Computed values

crystal, symmetry, system, theory, remark, result, observed
monoclinic hafnium niobium nickel silicide HfNbNiSi2, C2/m, "neutral interstitial Hf, cell size N_atoms = 30", r²SCAN, -, largest displacement of a host atom 2.022 Å, -
tetragonal intermetallic BaIr4In6, I-42m, -, HSE, doubtful: it includes the strain energy of another functional's geometry, ΔH_f -0.30 eV atom⁻¹, -
tetragonal Pb4SnSeTe4, I4mm, "neutral Te vacancy defect (site 1 of 4), 30-atom cell, chemical potentials of the pure elements", OFR2, doubtful: it includes the strain energy of another functional's geometry, energy of formation 2.39 eV, -
Ac2Cu2O5, C2/m, "(100) surface, 12.7 Å film", r²SCAN, -, mean NN distance 2.035 Å; height difference between the highest and lowest nuclei in the film 10.71 Å; shortest interatomic distance d_min 1.843 Å, -
V3Cr5, P4/mmm, "(110) surface, 10.1 Å film", r²SCAN, -, mean NN distance 2.416 Å; height difference between the highest and lowest nuclei in the film 8.108 Å; shortest interatomic distance d_min 2.343 Å, -
triclinic ordered Mg0.3Zn0.1Cd0.6S0.2Te0.8, P1, -, r²SCAN, -, D_calc 4.968 g cm⁻³; mean NN distance 2.650 Å; lattice parameter a 7.723 Å; lattice parameter b 7.723 Å; c 11.88 Å; ⟨d_NN⟩ for Mg 2.450 Å, -
rhombohedral sodium samarium bromide Na3SmBr6(11-20) slab, R-3, d_slab = 3.7 Å, GGA-PBEsol, -, E_vac − E_VBM 6.01 eV, -
CaAlSiH, P3m1, "(11-20) surface, 10.3 Å film", DFT-LDA, -, E_vac − E_VBM 4.46 eV, -
Y5Si3, P63/mcm, "Be substituting for Si, 1 in 18", r²SCAN, -, mean density of states in a window of roughly ±0.4 eV centred on E_F 0.599 states/eV per atom, -
rhombohedral intermetallic Ag3Cu2Al2(11-20) slab, R3m, d_slab = 5.6 Å, PET-MAD-S 1.6 (machine-learned potential), -, surface energy 1.15 J/m², -
tetragonal In4SbTe3(1 0 0) slab, I4/mmm, d_slab = 9.2 Å, r²SCAN, -, mean NN distance 3.027 Å; height difference between the highest and lowest nuclei in the film 6.716 Å; shortest interatomic distance d_min 2.939 Å, -
LaPt, -, "(110) film, about 13 Å thick", GGA-PBEsol, -, WF 3.29 eV, -
orthorhombic Cu2HgSiS4, Pmn21, "substitutional Te impurity at the S site (site 3 of 3), 1 of 16 replaced", HSE, -, calculated largest spacing between adjacent energy levels near the Fermi level 1.639 eV; calculated electronic gap between occupied and empty levels 1.639 eV, -
orthorhombic scandium zirconium oxide Sc2ZrO, Cmmm, "neutral O vacancy defect, 36-atom cell, chemical potentials of the pure elements", r²SCAN, -, energy of formation 6.34 eV, -
LaAu5, P6/mmm, "Sc substituting for La, 1 in 6", GGA-PBEsol, -, energy of substitution 1.20 eV, -
IrIn3, Pnma, -, r2SCAN+D3(BJ)-ATM, -, mean density of states in a window of roughly ±0.4 eV centred on E_F 0.355 states/eV per atom, -
Nb2Ni2GeSi, Pmc21, "(010) surface, 7.1 Å film", HSE, -, mean density of states in a window of roughly ±0.2 eV centred on E_F 0.600 states/eV per atom, -
tetragonal Y3CBi(1 0 0) slab, P4/mbm, d_slab = 6.9 Å, PET-OMAD-S (machine-learned potential), doubtful, surface energy 0.88 J/m², -
SnTe3, P4/nmm, -, rev-vdW-DF2, -, mean density of states in a window of roughly ±0.2 eV centred on E_F 0.464 states/eV per atom, -
monoclinic ordered Rb0.2K0.8F(0 1 0) slab, C2/m, d_slab = 7.6 Å, HISS, -, calculated VBM–CBM gap 7.23 eV, -
cubic intermetallic Y4RhAl, F-43m, "substitutional Tl impurity at the Al site, 1 of 4 replaced", HSE03, -, mean density of states in a window of roughly ±0.4 eV centred on E_F 0.678 states/eV per atom, -
orthorhombic barium metaniobate, Pbam, "substitutional Ir impurity at the Nb site, 1 of 8 replaced", HSE, -, calculated largest spacing between adjacent energy levels near the Fermi level 1.537 eV; calculated electronic gap between occupied and empty levels 1.537 eV; net spin magnetization integrated over the cell 2 μB; max. atomic spin moment m_s 0.978 μB, "undoped BaNb2O6 (C2221): band gap 3.84 eV (powder, diffuse reflectance)"
Sc2PdCu2, P4/mbm, -, GGA-PBEsol, -, ΔH_f -0.42 eV atom⁻¹, -
ScMoC2, P63/mmc, "(11-20) surface, 4.7 Å film", PET-MAD-S 1.6 (machine-learned potential), -, surface energy 2.99 J/m², -
rhombohedral titanium indium nitride Ti2InN(11-20) slab, R-3m, d_slab = 6.1 Å, r2SCAN+SOC, -, calculated VBM–CBM gap 0.00 eV, "bulk Ti2InN (Cr2AlC type, P63/mmc): band gap 0 eV (a metal, no gap)"
RhAl3, P63/mmc, "(11-20) surface, 4.3 Å film", HSE, -, WF 4.70 eV, -
rhombohedral cadmium indium tin oxide CdIn2SnO6, R3, "neutral Cd antisite on the In site (site 2 of 2), 30-atom cell, chemical potentials of the pure elements", MACE-MPA-0 (machine-learned potential), -, energy of formation 2.05 eV, -
orthorhombic intermetallic In2Sn5(1 0 0) slab, Immm, d_slab = 8.4 Å, GAM, -, mean density of states in a window of roughly ±0.2 eV centred on E_F 0.501 states/eV per atom, -
tetragonal Ni5GeSi, P4/mmm, "substitutional Al impurity at the Ge site, 1 of 4 replaced", r²SCAN, -, mean density of states in a window of roughly ±0.4 eV centred on E_F 0.593 states/eV per atom, -
hexagonal intermetallic Zr2PdAl3, P63/mmc, "substitutional Au impurity at the Pd site, 1 of 6 replaced", PET-OMAD-S (machine-learned potential), -, energy of substitution 0.41 eV, -
rhombohedral calcium zirconate, R-3, -, HSE12s, -, calculated minimum direct band gap 6.913 eV, -
Cs2N3Br, P4/mbm, -, r²SCAN, -, lattice parameter a 6.354 Å; c 8.279 Å, -